Formula	Space group	System	Theory	Remark	Result	observed
hexagonal triiron silicide	P6_3/mmc	In_{Si} defect, doped with 16.7% indium	HSE06	-	electronic density of states near the Fermi level (within about 0.4 eV) 0.358 states/eV per atom; spin polarization near EF -30.67 %; net μ_spin per cell 50.82 Bohr magnetons; largest local magnetic moment (spin contribution) 3.013 Bohr magnetons	-
tetragonal NbWCr2	P4/mmm	Mo_{W} defect, 1/8 substitution	r²SCAN+SOC	-	electronic density of states near the Fermi level (within about 0.4 eV) 0.618 states/eV per atom	-
In4P3Sb	P1	Sn substituting for Sb, 1 in 4	AM05	doubtful	net μ_spin per cell 0.335 Bohr magnetons; largest local magnetic moment (spin contribution) 0.081 Bohr magnetons	-
cubic Ag3ZnIn8	Pm-3m	(111) slab, slab thickness = 3.8 Å	r²SCAN+D4	-	work function Φ 4.1 eV	-
triclinic Au2C3SeS2	P-1	-	r²SCAN	doubtful: it includes the strain energy of another functional's geometry	mixing energy relative to Au2C3S3 and Au2C3Se3 in the P-1 structure 0.685 meV/atom	-
α-chromium	-	O_{i}^0 defect, 32-site supercell	PBEsol	-	electronic density of states near the Fermi level (within about 0.4 eV) 0.811 states/eV per atom	-
trigonal HfV8Mo2W	P3m1	-	PET-OMat-S (machine-learned potential)	-	E_f 0.0 eV atom⁻¹	-
hexagonal CaHgSn	P6_3mc	(10-10) slab, slab thickness = 12.5 Å	HSE06	-	electronic density of states near the Fermi level (within about 0.2 eV) 0.312 states/eV per atom	-
trigonal SrRuTeO6	P312	-	r²SCAN	-	largest local magnetic moment (spin contribution) 1.300 Bohr magnetons	-
cubic BaCaAu2	Fm-3m	(110) slab, slab thickness = 10.7 Å	HSEsol	-	calculated band gap Eg 0.0 eV	-
cubic CaPtPdIn	F-43m	-	HSE06	-	electronic density of states near the Fermi level (within about 0.2 eV) 0.392 states/eV per atom; mean magnitude of the group velocity on the Fermi surface 8.905 10⁵ m/s	-
TiW2Mn	F-43m	(110) surface, 6.5 Å film	rMS-RPBEl	-	net magnetic moment μ 0.4 Bohr magnetons per atom	-
FePt2Ni5	Cmmm	-	PBEsol	-	electronic density of states near the Fermi level (within about 0.4 eV) 1.268 states/eV per atom; spin polarization near EF -39.81 %; largest local magnetic moment (spin contribution) 2.915 Bohr magnetons	-
tetragonal WPt6In	P4/mmm	Pt_{W}^0 defect, 32-atom supercell, elemental reference states	r²SCAN	-	ΔEf 0.0 eV	-
monoclinic MnTa2S6	C2/m	sheet, 2 ML	r²SCAN+D3(BJ)	-	work function Φ 5.4 eV	-
rhombohedral Sn3GeO6	R3	-	rev-vdW-DF2	-	mean atomic volume 16 Å³/atom	-
orthorhombic tantalum pentoxide	Pmmn	As_{O} defect (site 1 of 3), doped with 5% arsenic	r²SCAN+D3(BJ)-ATM	-	net μ_spin per cell 1 Bohr magnetons; largest local magnetic moment (spin contribution) 0.451 Bohr magnetons	-
hexagonal IrZn2Ge	P6_3/mmc	(0001) slab, slab thickness = 8.2 Å	r²SCAN+rVV10	-	electronic density of states near the Fermi level (within about 0.2 eV) 0.224 states/eV per atom	-
monoclinic AuBiO2	C2/m	V_{Bi}^0 defect, 32-atom supercell, elemental reference states	vdW-DF-cx	doubtful: it includes the strain energy of another functional's geometry	ΔEf 5.0 eV	-
rhombohedral Hf2WAl3	R-3m	Si_{Al} defect, 1/12 substitution	r²SCAN	-	electronic density of states near the Fermi level (within about 0.4 eV) 0.546 states/eV per atom	-
monoclinic SnPbSi4Ge6	C2	-	PET-OMat-S (machine-learned potential)	-	B0 58 GPa	-
TiGe	-	(001) film, about 9 Å thick, with Si for the outermost Ti	HSE06	-	calculated band gap Eg 0.0 eV	-
Ag2CdGeS4	I-42m	-	r²SCAN+rVV10	-	calculated band gap Eg 0.9 eV	Ag2CdGeS4 (orthorhombic): band gap = 2.32 eV
monoclinic Sr3In4Ge2	C2/m	(110) slab, slab thickness = 17.2 Å	HSE06	-	calculated band gap Eg 0.0 eV	-
In8Te5SeS2	-	sheet	r²SCAN	doubtful	E_vac − E_VBM 5.9 eV	-
monoclinic Cs3K3H4F2	C2	-	DSH	-	calculated band gap Eg 6.0 eV	-
LaMnF5	C2/c	Sc substituting for La, 1 in 4	PBEsol	not the ground state	net μ_spin per cell 20 Bohr magnetons; largest local magnetic moment (spin contribution) 4.318 Bohr magnetons	-
orthorhombic YLu3S3O4	Amm2	-	r²SCAN	-	effective mass of electrons 0.35 mₑ	-
monoclinic GeSi3C	Cm	V_{C}^0 defect (next to 1 Ge and 3 Si), 40-atom supercell, elemental reference states	r²SCAN+SOC	-	ΔEf -0.9 eV	-
AgInTe2	Pna21	-	r²SCAN	-	mean atomic volume 34 Å³/atom	AgInTe2 (I-42d): volume = 33.02 Å³/atom (diffraction)
Hf4CuZn	P4/mcc	neutral Zn-on-Hf antisite, 24-atom cell	r²SCAN+D3(BJ)	-	electronic density of states near the Fermi level (within about 0.4 eV) 0.912 states/eV per atom	-
monoclinic Ge5Si2C	Cm	Li_{i}^0 defect, 32-site supercell	r²SCAN+rVV10	-	electronic density of states near the Fermi level (within about 0.4 eV) 0.101 states/eV per atom	-